Computed values

tetragonal osmium(IV) oxide (OsO₂) (space group P4₂/mnm, #136); PW91; ΔH_f: -0.98 eV atom⁻¹; vs lab value: formation enthalpy -295.8 kJ/mol (298.15 K, solid-electrolyte emf with DSC heat capacity)
NaCl-type strontium monotelluride; revPBE; average volume per atom: 39.3 Å³ per atom
tetragonal ordered ZnSe₀.₅Te₀.₅ (space group P4̄m2, #115); PET-OMAD-S (machine-learned potential); elastic stiffness c44: 33.28 GPa; Poisson's ratio ν_H in the Hill approximation: 0.301; v_L (polycrystal): 3.995 km/s; v_t (polycrystal): 2.132 km/s; θ_D from the mean sound velocity: 242.1 K
trigonal ordered In₀.₅Al₀.₅P (space group P3m1, #156); mBJ; conduction-band effective mass: 0.42 m_0
gallium(III) arsenide (GaAs), +3% equibiaxial strain in (111), other strain components zero; DFT (PBE); elastic strain energy: 17.67 meV atom⁻¹; average in-plane stress (tensile positive): 3.893 GPa
hexagonal diamond elemental silicon (space group P6₃/mmc, #194), +1% isotropic strain within the (0001) plane; PW91; average volume per atom: 21.2 Å³ per atom; vs lab value: unstrained Si (Fd-3m): volume 20.02 Å³/atom (298 K, diffraction)
trigonal GaIn₂P₃ (space group P3m1, #156); r2SCAN meta-GGA; average volume per atom: 24.0 Å³ per atom
cubic Mo₂NbW (space group Fm3̄m, #225); PET-MAD-S 1.6 (machine-learned potential); average volume per atom: 16.3 Å³ per atom